{"formula": "BaHf2O5", "sg": "Cmmm", "xc": "DFT-PBE", "E_f [eV/atom]": -3.3}
{"formula": "Co2La6N9Sr3", "sg": "I4/mmm, No. 139", "xc": "DFT-PBE", "magnetic moment per atom [μ_B/atom]": 0.0}
{"formula": "AsNdNi", "sg": "P6_3/mmc, No. 194", "xc": "DFT-PBE", "E_f [eV/atom]": -1.0}
{"formula": "Bi2Ge2Te5", "sg": "P3m1, No. 156", "xc": "r²SCAN+D4", "area-normalized exfoliation energy [meV/Å^2]": 16.1}
{"formula": "TlMn2Cr2O8", "sg": "Cmcm", "xc": "r²SCAN+rVV10", "bulk modulus [GPa]": 64}
{"formula": "AsO5Ta", "sg": "P4/n, No. 85", "xc": "DFT-r2SCAN", "atomic volume [Å³ per atom]": 12}
{"formula": "As2Co4Lu", "sg": "P4_2/mnm, No. 136", "xc": "DFT-r2SCAN", "atomic volume [Å³ per atom]": 14}
{"formula": "As2Zn", "sg": "I4_122, No. 98", "xc": "r²SCAN+rVV10", "magnetic moment per atom [μ_B/atom]": 0.0}
{"formula": "trigonal FOY", "xc": "HSE06+D3", "magnetic moment per atom [μ_B/atom]": 0.0}
{"formula": "CsLi2NbSe4", "sg": "P-42m, No. 111", "xc": "DFT-HSE06", "E_f [eV/atom]": -1.2}
{"formula": "Gd6S11", "sg": "P2, No. 3", "xc": "DFT-PBE", "calculated minimum direct energy gap [eV]": 0.41}
{"formula": "BeO2Rb2", "sg": "Ibam, No. 72", "xc": "DFT-r2SCAN", "volumetric mass density [g/cm^3]": 4.14, "decomposition energy ΔEd (compound minus competing phases) [meV atom⁻¹]": 91, "E_coh per atom [eV/atom]": 4.06}
{"formula": "Cd13Sb10", "sg": "P1, No. 1", "xc": "r²SCAN+rVV10", "decomposition energy ΔEd (compound minus competing phases) [meV atom⁻¹]": 18}
{"formula": "B4N3Nb3Ta2", "sg": "P-6m2, No. 187", "xc": "DFT-r2SCAN", "magnetic moment per atom [μ_B/atom]": 0.0}
{"formula": "B4N4Ti5W3", "sg": "Amm2, No. 38", "xc": "DFT-r2SCAN", "E_f [eV/atom]": -1.2}
{"formula": "AsBe3GaTe3", "sg": "R3m, No. 160", "xc": "r²SCAN+rVV10", "magnetic moment per atom [μ_B/atom]": 0.0}
{"formula": "ClLaSe", "sg": "Pnma, No. 62", "xc": "r²SCAN+rVV10", "E_f [eV/atom]": -2.6}
{"formula": "BiS3Sb", "sg": "Pnma, No. 62", "xc": "r²SCAN+D3", "atomic volume [Å³ per atom]": 25}
{"formula": "Cl3Ti", "sg": "C2/c, No. 15", "xc": "r²SCAN+U", "largest atom-resolved magnetic moment [Bohr magnetons]": 0.85, "magnetization [T]": 0.13, "ferromagnetic stabilization energy relative to the lowest competing magnetic order [meV per magnetic atom]": 4}
{"formula": "KAgO", "sg": "I4/mmm", "xc": "DFT-HSE06", "atomic volume [Å³ per atom]": 23, "experimental value": "volume 22.40 Å³/atom (diffraction)"}
{"formula": "orthorhombic GaO5ScSr2", "xc": "DFT-PBE", "E_f [eV/atom]": -2.8}
{"formula": "BBeCo", "sg": "Cmcm, No. 63", "xc": "DFT-r2SCAN", "atomic volume [Å³ per atom]": 7}
{"formula": "Hg2LiNa3Pd2", "sg": "I-42d, No. 122", "xc": "DFT-r2SCAN", "magnetic moment per atom [μ_B/atom]": 0.0}
{"formula": "Cs3O5Re", "sg": "Cmcm, No. 63", "xc": "DFT-HSE06", "calculated electronic band gap [eV]": 4.1}